GW (G₀W₀@PBE) run on hafnium(IV) silicate (Cmmm, No. 65) finished: computed energy gap = 3.82 eV; vs expt.: HfSiO4 (amorphous): band gap = 6.0 eV
PBE run on LaAsO3 (P2_1/m, No. 11) finished: lattice parameter a = 4.454 Å, lattice parameter b = 5.389 Å, length of lattice vector c = 6.283 Å, mass density = 5.995 g/cc, average nearest-neighbor distance = 1.948 Å, cell angle beta (conventional cell) = 105.9 °; vs expt.: a = 4.429, b = 5.314, c = 6.228 Å (single crystal, on the paper's own axes)
PET-MAD-S 1.6+D3(BJ) (machine-learned potential) run on Ru4Ge3Si (R3) finished: elastic stiffness coefficient c44 = 59.66 GPa
LDA run on magnesium dihydride (Fm-3m, No. 225) (remark: doubtful: it includes the strain energy of another functional's geometry) finished: E − E_rutile = 88.97 meV atom⁻¹
PET-OMat-S+D3(BJ) (machine-learned potential) run on NaBiO2 (P6_3/mmc, No. 194) finished: cell volume per atom = 19.0 Å^3/atom; vs expt.: NaBiO2 (C2/c): volume = 15.60 Å³/atom (diffraction)
PBEsol run on Cd3Hg3Zn2Se8 (Cmm2) finished: cell volume per atom = 26.8 Å^3/atom
r2SCAN run on TiMo (Cmmm, No. 65), +3% uniaxial strain parallel to [001] finished: lowest zone-centre optic mode frequency (negative when imaginary) = 164.0 cm-1
PBE+D3(BJ) run on HfPt3SSe7 (Pm, No. 6) finished: electronic DOS in a window of about ±0.4 eV centered on the Fermi energy = 0.184 states/eV per atom
PBE+D3(BJ) run on ReSTe (P-6m2, No. 187), external pressure of 6 GPa finished: electronic DOS in a window of about ±0.2 eV centered on the Fermi energy = 0.814 states/eV per atom
r²SCAN+rVV10 run on 3R-MoSSe finished: cell volume per atom = 19.2 Å^3/atom
vdW-DF-C09 run on LiIrGa2 (Fm-3m, No. 225) finished: computed energy gap = 0.00 eV; vs expt.: band gap = 0 eV (a metal, no gap)
PBE run on HfWO5 (Cm) (remark: doubtful) finished: electron effective mass = 0.68 m₀
r2SCAN run on Mn2GaSi (Pmn2_1, No. 31), FM state finished: magnetic moment = 1.35 μB per atom
r2SCAN run on hcp Cu (P63/mmc) finished: cell volume per atom = 11.4 Å^3/atom; vs expt.: Cu (Fm-3m): volume = 11.81 Å³/atom (diffraction)
PBE+D3(BJ) run on NbMo2ReS8 (P-6m2, No. 187) finished: lattice parameter a = 3.203 Å, length of lattice vector c = 23.72 Å, mass density = 5.732 g/cc, average nearest-neighbor distance = 2.413 Å, shortest Re nearest-neighbour distance = 2.386 Å, longest center-to-vertex distance in the Re coordination polyhedron = 2.386 Å
PBEsol run on CaLaScO4 (I4mm, No. 107) finished: electron effective mass = 0.69 m₀